Li6CoAs2 [P-62m] by LDA => magnetic moment 0.1 μB per atom
CsMnO2 [Cmce] by PBE+U => magnetic moment 1.0 μB per atom
Pd4Co2Si3 [Amm2], spins ferromagnetic by r²SCAN => magnetic moment 0.2 μB per atom
Mo3ReS8 [P-6m2], (0001)-plane biaxial strain: +1.5% by PBE+D3(BJ) => magnetic moment 0.0 μB per atom
W2TaReS8 [P-6m2] by PBE+D3(BJ) => magnetic moment 0.0 μB per atom
ScNbFe4 [P-6m2], at a pressure of 7.5 GPa by PBE => magnetic moment 0.9 μB per atom; vs lab value: Sc0.5Nb0.5Fe2 (alloy, P63/mmc) at ambient pressure: saturation moment per atom 0.1433 μB (4 K, magnetometry)
TiTaO4 [Cmmm] by LDA => magnetic moment 0.0 μB per atom
WTiV2O8 [Pm] by PBE => magnetic moment 0.3 μB per atom
LiMnF3 [Pccn] by PBE+U => magnetic moment 1.0 μB per atom
VSn3S8 [P2/m], +1.5% uniaxial strain along [100] by PBE+D3(BJ) => magnetic moment 0.1 μB per atom
La2NiO4 [I4/mmm] by PBE => magnetic moment 0.1 μB per atom
Co2Pd [Immm], -3% biaxial strain in the (001) plane by PBE => magnetic moment 1.3 μB per atom